DFT results

1. Ba3Pd2Sb4 [C2/m], 121Sb Mössbauer spectrum: r2SCAN+rVV10 mean IS (vs. InSb) 0.33 mm/s
2. ScCuZn2 [Fm-3m]: r²SCAN interband ε2 at 3 eV 8.9, interband ε2 at 5 eV 11
3. Ba3Co2RuO9 [Cm]: HSE largest sphere-integrated Ru moment magnitude 1.52 Bohr magnetons, largest sphere-integrated Co moment magnitude 0.95 Bohr magnetons, largest sphere-integrated O moment magnitude 0.22 Bohr magnetons
4. Ni6AlGe [P4/mmm]: r²SCAN ħω_p 2.76 eV, square root of the mean-square Fermi velocity 2.15 ×10⁵ m/s, product of electrical resistivity ρ and carrier mean free path λ 16.9 ×10⁻¹⁶ Ω m², minimum plasma frequency 2.67 eV, plasma frequency along the direction where it is highest 2.80 eV, electrical resistivity times electron mean free path (ρ·λ) for transport along the best axis 16.4 ×10⁻¹⁶ Ω m²
5. Cs2Rb2HgSb2 [R-3m]: r2SCAN+rVV10 formation energy -0.6 eV/atom
6. Sr3Pd4Ga2 [C2/m]: r²SCAN average Bader volume of Sr 20.4 Å³, average Bader volume of Pd 26.2 Å³, average Bader volume of Ga 21.5 Å³
7. Cs4PbCl6 [R-3c]: HSE theoretical energy gap 5.2 eV [observed: optical gap 4.37 eV (optical absorption)]
8. MgFeGaO4 [Imma]: r2SCAN+U effective mass of holes in the a direction 0.69 m_e, m*h,b 27 m_e
9. Li8Nb2O9 [P-1]: r2SCAN shifted to the HSE06 gap principal refractive index at 589 nm (axis inclined 7° to c) 1.95, n(589 nm) at 10° from the a axis 1.97, refractive index n for 589 nm light polarised nearly perpendicular to (010) 1.98
10. Ca5Sn [Cmmm]: r²SCAN interband ε2 at 0.5 eV 27, interband ε2 at 0.75 eV 26, interband ε2 at 1 eV 27, interband ε2 at 1.25 eV 19, interband ε2 at 1.5 eV 19, interband ε2 at 2 eV 10
11. InSn4 [Cmmm]: r²SCAN theoretical energy gap 0.0 eV
12. V2Si2O7 [P-1]: HSE theoretical minimum vertical gap between the valence and conduction bands 3.26 eV